[GGA-PBEsol] B2 CdSr, +3.38% [001]/[110] shear strain: phonon-limited resistivity at 300 K = 20.2 μΩ cm
[r²SCAN] fluorite-type CoSi2 in Fm-3m: phonon-limited resistivity at 300 K = 8.9 μΩ cm; vs measured: resistivity = 15 μΩ cm (fluorite, 298 K, approximate)
[GGA-PBEsol] Cu3Au-type Ag3Au, lattice fixed to that of Ag3In: phonon-limited resistivity at 300 K = 3.0 μΩ cm
[r²SCAN] face-centered cubic titanium: phonon-limited resistivity at 300 K = 39.9 μΩ cm; vs measured: Ti (P63/mmc): resistivity = 42 μΩ cm (293 K, handbook value)